Calculated properties

Li2TiCrS4 (P2/m, no. 10) was studied in DFT (PBEsol), where its V/N equals 15 Å^3/atom. GaSnO2 (R-3m, no. 166) was studied in SevenNet-0 (machine-learned potential), where its V/N equals 14 Å^3/atom. Within DFT-LDA, Mg2Cd3S3Se2 (R3m, no. 160) is found to have a V/N of 25 Å^3/atom. Within PET-OMat-S (machine-learned potential), AgAu2Al (P63/mmc, no. 194) is found to have a V/N of 18 Å^3/atom. When Pd3Hf (P63/mmc) is measured, the volume is 15.57 Å³/atom (diffraction). Within DFT-LDA, Pd3Hf (Pm-3m, no. 221) is found to have a V/N of 15 Å^3/atom. In4Sb3P (Cm, no. 8) (+2% uniaxial deformation along [001]) was studied in BEEF-vdW, where its V/N equals 35 Å^3/atom. Within DFT-LDA, O (Cmcm, no. 63) is found to have a V/N of 10 Å^3/atom. MgCd2O3 (P-3m1) (-0.75% biaxial strain in the (0001) plane) was studied in DFT (PBEsol), where its V/N equals 12 Å^3/atom. NbW3 (Fm-3m, no. 225) was studied in PET-OMAD-S (machine-learned potential), where its V/N equals 16 Å^3/atom. Within r2SCAN meta-GGA, In2BP3 (I-4m2, no. 119) (-1% isotropic strain within the (001) plane) is found to have a V/N of 20 Å^3/atom. InZr6Al (P4/mmm, no. 123) was studied in DFT-LDA, where its V/N equals 20 Å^3/atom. Within HISS, L10 MnAl (-0.5% uniaxial deformation along [100]) (remark: doubtful) is found to have a V/N of 16 Å^3/atom.